First-principles data

Calculations on Ca substituting for La (8-fold site) in LaTaN2O [Pmc21] (1 in 8) with DD-PBE0 yield a computed largest eigenvalue gap in the neighborhood of the Fermi level of 1.371 eV, a computed highest occupied to lowest unoccupied eigenvalue gap of 0.000 eV, a net spin magnetisation per cell of 1 μB and a maximum local spin moment of 0.204 μB. As measured, undoped LaTaN2O (alloy, C2/m) has a band gap of 1.9 eV (optical measurement).

Calculations on the Sb_{P} defect in Al3GaPAs3 [P3m1, trigonal] (1 in 4) with DD-RSH-CAM yield a computed largest eigenvalue gap in the neighborhood of the Fermi level of 1.969 eV and a computed highest occupied to lowest unoccupied eigenvalue gap of 1.969 eV.

Calculations on the neutral Ti_{Ca} defect in TiCa2O4 [Fddd, orthorhombic] (28-atom cell) with HSE06 yield a computed largest eigenvalue gap in the neighborhood of the Fermi level of 3.664 eV, a computed highest occupied to lowest unoccupied eigenvalue gap of 1.454 eV, a net spin magnetisation per cell of 2 μB and a maximum local spin moment of 1.440 μB.

With DSH, we obtain for the neutral V_{B} defect (site 1 of 4) in AlB2N3 [Pm, monoclinic] (48-atom cell) (remark: doubtful) a computed largest eigenvalue gap in the neighborhood of the Fermi level of 3.066 eV.

Calculations on Ga10Zn2In3P15 [P1, triclinic] (close pair) with HSE06 yield a computed largest eigenvalue gap in the neighborhood of the Fermi level of 2.155 eV and a computed highest occupied to lowest unoccupied eigenvalue gap of 0.000 eV.

Calculations on the Al_{Ga} defect (site 1 of 3) in Ga3In3As2Sb4 [Pmm2, orthorhombic] (1 in 6) with Hartree-Fock yield a computed largest eigenvalue gap in the neighborhood of the Fermi level of 5.487 eV and a computed highest occupied to lowest unoccupied eigenvalue gap of 5.487 eV.

Calculations on the Ni_{Li} defect in FeLiSiO4 [Pc, monoclinic] (1 in 4) with PBEsol yield a computed largest eigenvalue gap in the neighborhood of the Fermi level of 0.294 eV and a computed highest occupied to lowest unoccupied eigenvalue gap of 0.294 eV.

With optB88-vdW, we obtain for β-gallium(II) sulfide [P63/mmc, hexagonal] a computed largest eigenvalue gap in the neighborhood of the Fermi level of 1.640 eV and a computed highest occupied to lowest unoccupied eigenvalue gap of 1.640 eV. In experiments on it, the band gap is 2.5 eV.

Calculations on Zn substituting for Cu (site 2 of 2) in Tl3Cu3Ta2S8 [P1] (1 in 6) with r2SCAN yield a computed largest eigenvalue gap in the neighborhood of the Fermi level of 1.948 eV and a computed highest occupied to lowest unoccupied eigenvalue gap of 0.000 eV.

Calculations on the Ge_{N} defect (site 2 of 2) in calcium silicon nitride [Pna21, orthorhombic] (1 in 16) with HSE06 yield a computed largest eigenvalue gap in the neighborhood of the Fermi level of 1.511 eV, a computed highest occupied to lowest unoccupied eigenvalue gap of 1.420 eV, a net spin magnetisation per cell of 1 μB and a maximum local spin moment of 0.263 μB. When undoped CaSiN2 (orthorhombic, Pbca) is measured, the optical gap is 4.16 eV (approximate value, diffuse reflection spectrum).

Calculations on the neutral V_{Zn} defect in SnZnKCs [Ama2, orthorhombic] (32-atom cell) with r2SCAN50 yield a computed largest eigenvalue gap in the neighborhood of the Fermi level of 2.329 eV and a computed highest occupied to lowest unoccupied eigenvalue gap of 2.329 eV.

Calculations on an ultrathin sheet of Ga3InSe3S with PBEsol yield a computed largest eigenvalue gap in the neighborhood of the Fermi level of 1.910 eV and a computed highest occupied to lowest unoccupied eigenvalue gap of 1.910 eV.

With HSE06, we obtain for the Si_{Sb} defect in La3SbO3 [P-1, triclinic] (1 in 4) (remark: doubtful) a computed largest eigenvalue gap in the neighborhood of the Fermi level of 0.726 eV, a net spin magnetisation per cell of 0.000 μB and a maximum local spin moment of 0.000 μB.

Calculations on the Si_{P} defect (site 1 of 3) in Ga4P3As [Cc, monoclinic] (1 in 12) with HSE06 (remark: doubtful: differences from other cells or methods may come from unequal k-meshes, smearings or other settings) yield a computed largest eigenvalue gap in the neighborhood of the Fermi level of 1.361 eV. Measurements on GaP0.75As0.25 (alloy, F-43m) find a band gap of 2.12 eV (300 K, indirect, single-crystal epitaxial film, optical measurement).

With rMS-RPBEl, we obtain for Cd substituting for Ti in rhombohedral BaTiO3 [R3m] (1 in 7) a computed largest eigenvalue gap in the neighborhood of the Fermi level of 2.772 eV and a computed highest occupied to lowest unoccupied eigenvalue gap of 0.000 eV. In the lab, BaTiO3 (P4mm) shows a band gap of 3.3 eV (n-type).

Calculations on the Mn_{Mg} defect (site 1 of 3) in wadsleyite (magnesium orthosilicate) (1 in 8) with GW (G₀W₀@r2SCAN) yield a computed largest eigenvalue gap in the neighborhood of the Fermi level of 5.168 eV and a computed highest occupied to lowest unoccupied eigenvalue gap of 5.168 eV. Experimentally, undoped Mg2SiO4 (forsterite, Pnma) has a band gap of 8.8 eV.

Calculations on the neutral P_{Hg} defect in HgCaSrP2 [Cmc21, orthorhombic] (30-atom cell) with HSE06 yield a computed largest eigenvalue gap in the neighborhood of the Fermi level of 0.432 eV and a computed highest occupied to lowest unoccupied eigenvalue gap of 0.000 eV.

Calculations on Cl substituting for S (site 3 of 3) in TiSn3S7Se [R3m] (1 in 14) with HSE06 yield a computed largest eigenvalue gap in the neighborhood of the Fermi level of 1.157 eV and a computed highest occupied to lowest unoccupied eigenvalue gap of 0.000 eV.

With HSE06, we obtain for S substituting for O (site 1 of 2) in NaLa2TaO6 [R3] (1 in 24) (remark: doubtful: the cell isn't fully relaxed) a computed largest eigenvalue gap in the neighborhood of the Fermi level of 5.069 eV and a computed highest occupied to lowest unoccupied eigenvalue gap of 5.069 eV.

With HSE06, we obtain for the neutral Pb_{Mg} defect in PbMgCs2 [Cmcm, orthorhombic] (32-atom cell) a computed largest eigenvalue gap in the neighborhood of the Fermi level of 0.298 eV.

Calculations on cubic Rb2TiF6 [Fm-3m] with HISS yield a computed largest eigenvalue gap in the neighborhood of the Fermi level of 8.357 eV and a computed highest occupied to lowest unoccupied eigenvalue gap of 8.357 eV.

Calculations on the As_{S} defect (site 4 of 4) in SnW2S4Se2 [P1, triclinic] (1 in 16) with HSE06 yield a computed largest eigenvalue gap in the neighborhood of the Fermi level of 0.465 eV and a computed highest occupied to lowest unoccupied eigenvalue gap of 0.000 eV.

Calculations on indium disilicate [Fd-3m, cubic] with vdW-DF3-opt1 yield a computed largest eigenvalue gap in the neighborhood of the Fermi level of 1.975 eV and a computed highest occupied to lowest unoccupied eigenvalue gap of 1.975 eV.

With PBE0, we obtain for Ag3SbF12 [P-1, triclinic] a computed largest eigenvalue gap in the neighborhood of the Fermi level of 2.177 eV and a computed highest occupied to lowest unoccupied eigenvalue gap of 0.457 eV.